Simulation summary

CrNbO4 (Cmmm) by MACE-MPA-0 (machine-learned potential) => modulus of rigidity (Hill average) 90.37 GPa, Young's modulus (Voigt–Reuss–Hill average) 237.2 GPa, isotropic Poisson ratio (VRH) 0.312, aggregate compressional wave velocity VP 8.057 km/s, polycrystalline transverse sound velocity 4.211 km/s, Debye temperature (elastic) 624.2 K [expt.: CrNbO4 (alloy, P42/mnm): shear modulus = 100 GPa, Young's modulus = 253 GPa]
Ti4TaC5 (R-3m) by PET-OMat-S (machine-learned potential) => modulus of rigidity (Hill average) 175.8 GPa, Young's modulus (Voigt–Reuss–Hill average) 429.7 GPa, elastic stiffness constant C11 492.3 GPa, elastic stiffness constant C12 140.7 GPa, elastic stiffness constant C13 147.5 GPa, elastic stiffness constant C33 465.4 GPa